{"formula": "nickel palladium silicide Ni2PdSi4", "sg": "R-3m", "xc": "r2SCAN", "bare intraband plasma frequency ħω_p [eV]": 6.09, "minimum principal-axis bare plasma energy ħω_p,min [eV]": 3.11, "lowest plasmon frequency [eV]": 19.33, "absorptance averaged over the solar spectrum in the opaque limit [%]": 42, "visible light transmittance of a 10 nm film [%]": 29, "spectral width of the hyperbolic regime [eV]": 0.15}
{"formula": "Ba2ScMg2Bi4", "sg": "C2/m", "xc": "r²SCAN+rVV10", "bare intraband plasma frequency ħω_p [eV]": 2.30, "minimum principal-axis bare plasma energy ħω_p,min [eV]": 0.88, "lowest plasmon frequency [eV]": 10.70, "absorptance averaged over the solar spectrum in the opaque limit [%]": 59, "visible light transmittance of a 10 nm film [%]": 33, "spectral width of the hyperbolic regime [eV]": 0.45}
{"formula": "intermetallic TmPdGa", "sg": "Pnma", "xc": "r2SCAN", "bare intraband plasma frequency ħω_p [eV]": 4.24, "minimum principal-axis bare plasma energy ħω_p,min [eV]": 3.34, "lowest plasmon frequency [eV]": 13.95, "quasi-static Q_LSPR (−ε1/ε2) at 633 nm": 0.42, "absorptance averaged over the solar spectrum in the opaque limit [%]": 38, "visible light transmittance of a 10 nm film [%]": 35}
{"formula": "Ca2Ag7Zn", "sg": "P-4m2", "xc": "r2SCAN", "bare intraband plasma frequency ħω_p [eV]": 5.44, "minimum principal-axis bare plasma energy ħω_p,min [eV]": 5.08, "lowest plasmon frequency [eV]": 3.52, "transparency bandwidth above the plasmon resonance [eV]": 0.00, "quasi-static Q_LSPR (−ε1/ε2) at 633 nm": 1.9, "absorptance averaged over the solar spectrum in the opaque limit [%]": 21}
{"formula": "Ca2MgNi2", "sg": "C2/c", "xc": "r2SCAN", "bare intraband plasma frequency ħω_p [eV]": 3.17, "minimum principal-axis bare plasma energy ħω_p,min [eV]": 2.72, "lowest plasmon frequency [eV]": 6.97, "quasi-static Q_LSPR (−ε1/ε2) at 633 nm": 0.46, "absorptance averaged over the solar spectrum in the opaque limit [%]": 38, "visible light transmittance of a 10 nm film [%]": 31}
{"formula": "CrCo2Ni9", "sg": "P4/mmm", "xc": "r2SCAN", "bare intraband plasma frequency ħω_p [eV]": 4.35, "minimum principal-axis bare plasma energy ħω_p,min [eV]": 3.62, "lowest plasmon frequency [eV]": 11.58, "quasi-static Q_LSPR (−ε1/ε2) at 633 nm": 0.49, "absorptance averaged over the solar spectrum in the opaque limit [%]": 30, "visible light transmittance of a 10 nm film [%]": 17}
{"formula": "intermetallic Zr3Cu4Sn2", "sg": "P-62m", "xc": "r2SCAN", "bare intraband plasma frequency ħω_p [eV]": 1.75, "minimum principal-axis bare plasma energy ħω_p,min [eV]": 1.46, "lowest plasmon frequency [eV]": 15.06, "absorptance averaged over the solar spectrum in the opaque limit [%]": 47, "visible light transmittance of a 10 nm film [%]": 22, "spectral width of the hyperbolic regime [eV]": 0.00}
{"formula": "zirconium nickel germanide ZrNi4Ge2", "sg": "P42/mnm", "xc": "r2SCAN", "bare intraband plasma frequency ħω_p [eV]": 3.04, "minimum principal-axis bare plasma energy ħω_p,min [eV]": 2.87, "lowest plasmon frequency [eV]": 18.27, "quasi-static Q_LSPR (−ε1/ε2) at 633 nm": 0.33, "absorptance averaged over the solar spectrum in the opaque limit [%]": 40, "visible light transmittance of a 10 nm film [%]": 30}
{"formula": "intermetallic Ta2Ni", "sg": "Fmmm", "xc": "r2SCAN", "bare intraband plasma frequency ħω_p [eV]": 5.79, "minimum principal-axis bare plasma energy ħω_p,min [eV]": 4.91, "lowest plasmon frequency [eV]": 21.09, "quasi-static Q_LSPR (−ε1/ε2) at 633 nm": 0.39, "absorptance averaged over the solar spectrum in the opaque limit [%]": 35, "visible light transmittance of a 10 nm film [%]": 22}
{"formula": "yttrium titanium iridium silicide Y2TiIr3Si4", "sg": "P-4m2", "xc": "r2SCAN", "bare intraband plasma frequency ħω_p [eV]": 3.98, "minimum principal-axis bare plasma energy ħω_p,min [eV]": 2.52, "lowest plasmon frequency [eV]": 18.76, "quasi-static Q_LSPR (−ε1/ε2) at 633 nm": 0.27, "absorptance averaged over the solar spectrum in the opaque limit [%]": 44, "visible light transmittance of a 10 nm film [%]": 35}
{"formula": "zirconium zinc germanide ZrZnGe", "sg": "P4/nmm", "xc": "r2SCAN", "bare intraband plasma frequency ħω_p [eV]": 3.24, "minimum principal-axis bare plasma energy ħω_p,min [eV]": 2.95, "lowest plasmon frequency [eV]": 16.87, "absorptance averaged over the solar spectrum in the opaque limit [%]": 47, "visible light transmittance of a 10 nm film [%]": 21, "spectral width of the hyperbolic regime [eV]": 0.00}
{"formula": "hafnium mononitride", "sg": "P63/mmc", "xc": "r2SCAN", "bare intraband plasma frequency ħω_p [eV]": 5.41, "minimum principal-axis bare plasma energy ħω_p,min [eV]": 3.73, "lowest plasmon frequency [eV]": 14.63, "interband absorption edge [eV]": 2.24, "absorptance averaged over the solar spectrum in the opaque limit [%]": 51, "visible light transmittance of a 10 nm film [%]": 62, "lab value": "HfN (Fm-3m): plasma energy 8.09 eV (film, 295 K, Drude-Lorentz fit to published optical spectra)"}
{"formula": "intermetallic Y2RhIrIn4", "sg": "Amm2", "xc": "r2SCAN", "bare intraband plasma frequency ħω_p [eV]": 4.14, "minimum principal-axis bare plasma energy ħω_p,min [eV]": 3.89, "lowest plasmon frequency [eV]": 12.80, "absorptance averaged over the solar spectrum in the opaque limit [%]": 44, "visible light transmittance of a 10 nm film [%]": 28, "spectral width of the hyperbolic regime [eV]": 0.00}
{"formula": "calcium cobalt carbide CaCo2C2", "sg": "I4/mmm", "xc": "r2SCAN", "bare intraband plasma frequency ħω_p [eV]": 3.93, "minimum principal-axis bare plasma energy ħω_p,min [eV]": 3.65, "lowest plasmon frequency [eV]": 8.17, "absorptance averaged over the solar spectrum in the opaque limit [%]": 52, "visible light transmittance of a 10 nm film [%]": 27, "spectral width of the hyperbolic regime [eV]": 0.00}
{"formula": "hafnium gallium silicide Hf4GaSi", "sg": "P4/mcc", "xc": "r2SCAN", "bare intraband plasma frequency ħω_p [eV]": 3.47, "minimum principal-axis bare plasma energy ħω_p,min [eV]": 2.91, "lowest plasmon frequency [eV]": 16.95, "absorptance averaged over the solar spectrum in the opaque limit [%]": 47, "visible light transmittance of a 10 nm film [%]": 30, "spectral width of the hyperbolic regime [eV]": 0.00}
{"formula": "YTa3C4", "sg": "Cmmm", "xc": "r2SCAN", "bare intraband plasma frequency ħω_p [eV]": 5.53, "minimum principal-axis bare plasma energy ħω_p,min [eV]": 5.24, "lowest plasmon frequency [eV]": 21.78, "absorptance averaged over the solar spectrum in the opaque limit [%]": 46, "visible light transmittance of a 10 nm film [%]": 47, "spectral width of the hyperbolic regime [eV]": 0.00}